Calculations on the Mg₂HfPt₃ (10-10) surface (space group P-3m1) (film thickness 7.9 Å) with rev-vdW-DF2 yield a DOS near E_F (about ±0.2 eV) of 0.459 states/eV per atom.

With r2SCAN+SOC, we obtain for a neutral Cu vacancy (site 4 of 5) in PtCu5 (space group Cm) (36-atom cell) a DOS near E_F (about ±0.4 eV) of 0.386 states/eV per atom.

As measured, SrHfO3 (cubic perovskite, Pm-3m) has a band gap of 6.1 eV. With GW (G₀W₀@r2SCAN), we obtain for tetragonal strontium hafnate a calculated widest gap in the density of states around E_F of 6.023 eV and a calculated E_LUMO − E_HOMO of 6.023 eV.

Experiment gives CoPt (P4/mmm) a formation enthalpy of -26.8 kJ/mol (ordered). With r2SCAN meta-GGA, we obtain for CoPt (space group P-3m1) (remark: doubtful: it includes the strain energy of another functional's geometry) a ΔH_f of -0.06 eV per atom.

Calculations on LaNiGa₃ (space group I-4m2) with r2SCAN meta-GGA yield a volume per atom of 18.6 Å³ per atom.

Calculations on Ni4Mn3Fe (space group I4/mmm) with DFT (PBEsol) yield a volume per atom of 11.6 Å³ per atom.

With optPBE-vdW, we obtain for a neutral vacancy on the Hf sublattice (VHf) (site 1 of 2) in Hf₂WIrO₈ (space group Cmm2) (24 atoms per supercell, pure elements as reference) (remark: doubtful: it includes the strain energy of another functional's geometry) a ΔE_f of 9.00 eV.

With r2SCAN meta-GGA, we obtain for cesium silver bismuth iodide double perovskite a density of 4.986 g/cm^3, a mean NN distance of 3.263 angstrom, a lattice parameter along the a axis of 12.14 angstrom and an average distance d_avg from I to the 2 nearest atoms of 3.036 angstrom.

With DFT (PBEsol), we obtain for Co₆Ga₄Sn₃Ge (space group C2) (remark: doubtful: it relaxed to a cell whose proportions differ from the given one's by over 8%) a ΔH_f of -0.18 eV per atom.

Calculations on the (100) surface of YNiP2 (space group I-4m2) (7.5 Å film) with r2SCAN+rVV10 yield a vacuum work function of 3.95 eV.

Calculations on the NbFeNiGa (100) surface (space group I-4m2) (film thickness 7.7 Å) with HSE06 hybrid DFT (remark: doubtful: it includes the strain energy of another functional's geometry) yield a surface energy of 2.71 J/m².

With vdW-DF3-opt1, we obtain for Te substituting for Ge in rutile GeO2 (space group P42/mnm) (1 in 8) a substitution energy E_sub of 4.52 eV.

Calculations on the (100) surface of Na3Tl2Br5 (space group C2/m) (18.9 Å film) with DFT (PBEsol) yield a surface energy of 0.22 J/m².

With HSE06 hybrid DFT, we obtain for a neutral Ni-on-Al antisite (NiAl) in FeCoNiAl (space group F-43m) (supercell size: 32 atoms) a DOS near E_F (about ±0.4 eV) of 0.179 states/eV per atom, a spin polarization around the Fermi energy of 26.35 % and a largest on-site spin moment of 3.436 μ_B.

Calculations on HfMoO₅ (space group C2/c) with CHGNet 0.3.0+D3(BJ) (machine-learned potential) yield a volume per atom of 16.0 Å³ per atom.

Calculations on a (110) film of Ga2NP (about 9 Å thick (on the ordered crystal's own axes)) with r2SCAN-L yield a calculated band-gap energy of 1.54 eV.

Calculations on the Au₂CuZn₄ (0001) surface (space group R-3m) (film thickness 13.6 Å) with BLYP yield a calculated band-gap energy of 0.00 eV.

Calculations on Ag substituting for Au in Cs4AuH3 (space group Pmmm) (1 in 4) with r2SCAN meta-GGA yield a lattice parameter along the a axis of 4.636 angstrom, a unit-cell parameter b of 6.811 angstrom, a cell parameter along the c axis of 9.553 angstrom, an average bond length at the dopant site (6 nearest neighbors) of 3.547 angstrom and a per-atom volume change ΔV/V_0 of 0.852 %.

Calculations on the (100) surface of CaIrPtSi2 (space group P4/nmm) (4.1 Å film) with r2SCAN+SOC yield a calculated band-gap energy of 0.00 eV.

With DFT-LDA, we obtain for the (001) surface of Cr4SnS8 (space group F-43m) (10.0 Å film) a vacuum work function of 5.20 eV.

With AM05, we obtain for Pd₉SnPb₂ (space group P-3m1) a volume per atom of 16.2 Å³ per atom.

Calculations on the Nb₂RuSi₂ (100) surface (space group P4/mbm) (film thickness 12.1 Å) with r2SCAN meta-GGA yield a vacuum work function of 4.34 eV.

With DFT (PBEsol), we obtain for Pb substituting for Tl in Cs2TlVSe4 (space group I-42m) (1 in 4) a total spin moment m_s of the cell of 1 μ_B and a largest on-site spin moment of 0.508 μ_B.

As measured, SrZnO2 (Pnma) has a band gap of 3.95 eV (nanostructure, optical absorption edge). Calculations on the (010) facet of strontium zinc oxide (SrZnO₂) (space group Pnma) (film thickness 6.6 Å) with HSE12 yield a calculated band-gap energy of 3.58 eV.

With r2SCAN meta-GGA, we obtain for the ScFeSi (100) surface (space group I4/mmm) (film thickness 3.8 Å) (remark: doubtful) a vacuum work function of 3.75 eV.

Calculations on Bi at the Ti position (BiTi) in Ag₄TiTe₄ (space group I-42m) (site fraction 1/4) with r2SCAN+rVV10 yield a calculated widest gap in the density of states around E_F of 1.124 eV and a calculated E_LUMO − E_HOMO of 0.000 eV.

When In2O3 (Ia-3) is measured, the electron affinity is 4.45 eV. With HSE06 hybrid DFT, we obtain for the rhombohedral indium(III) oxide (0001) surface (film thickness 4.9 Å) an E_vac − E_CBM of 3.68 eV.

Calculations on Fe₇Ni (space group P4/mmm) with vdW-DF2 yield a net magnetic moment μ of 2.27 μB/atom.

With rev-vdW-DF2, we obtain for a neutral Ge vacancy (site 3 of 3) in Y2Pt3PdGe4 (space group P-4m2) (30-atom cell, from the pure elements) (remark: doubtful: it includes the strain energy of another functional's geometry) a ΔE_f of 1.64 eV.

With HSE06 hybrid DFT, we obtain for Cs₂KHSe₂O₈ (space group C2/m) a density of 3.660 g/cm^3, a mean NN distance of 1.835 angstrom, a lattice parameter along the a axis of 11.13 angstrom, a unit-cell parameter b of 6.144 angstrom, a cell parameter along the c axis of 8.756 angstrom and a β (conventional cell) of 116.3 deg.

Calculations on LiMgWPd9 (space group I4/mmm) with MACE-MPA-0 (machine-learned potential) yield a G_H of 59.26 GPa, a VRH Young's modulus of 154.8 GPa, an ω_max(Γ) of the simulation cell of 313.6 1/cm, a mixing energy relative to Mg₂WPd₉ and Li₂WPd₉ in the P4/mmm structure of 0.293 meV atom⁻¹, a Poisson's ratio from the Hill-averaged bulk and shear moduli of 0.306 and a longitudinal sound velocity v_l (polycrystalline) of 4.481 km/s.

Calculations on the (010) surface of Ta5Mo3 (space group C2/m) (8.0 Å film) with DFT-LDA (remark: doubtful: it includes the strain energy of another functional's geometry) yield a surface energy of 3.61 J/m².